formula; space group; system; experiment; theory; remark; top optical phonon [cm⁻¹]
Cd2SrSb2; P-3m1; -; -; PBEsol; without LO-TO splitting; 140
ZnCdS2; P-4m2; -2.4% biaxial strain parallel to (001); -; PBE+D3(BJ); without LO-TO splitting; 318
NiHfGe; F-43m; -; -; WC; without LO-TO splitting; 249
CdPb2S3; P-3m1; -; -; LDA; without LO-TO splitting; 252
NbMoN; P3m1; -; -; PET-OMat-S (machine-learned potential); without LO-TO splitting; 486
epsilon-iron monosilicide; -; at 8 gigapascals; FeSi (cubic B20, P213) at ambient pressure: highest zone-centre phonon = 436 cm⁻¹ (Raman scattering); PBEsol; without LO-TO splitting; 504
tetragonal diplatinum silicide; -; sheared by +2.25% between the [100] and [001] axes; -; PBEsol; without LO-TO splitting; 350
D022 NbAl3; I4/mmm; +2% uniaxial strain along [110], other dimensions held; -; PET-MAD-S 1.6 (machine-learned potential); without LO-TO splitting; 349
CsCl-type HgLu; Pm-3m; -; -; PET-OMAD-S (machine-learned potential); without LO-TO splitting; 87
Mo3Nb; P4/mmm; -; -; PBEsol; without LO-TO splitting; 272
trigonal magnesium arsenide; -; -; -; PET-OMAD-S (machine-learned potential); without LO-TO splitting; 284
sodium indate (NaInO2); R-3m; -; -; PBEsol; without LO-TO splitting; 534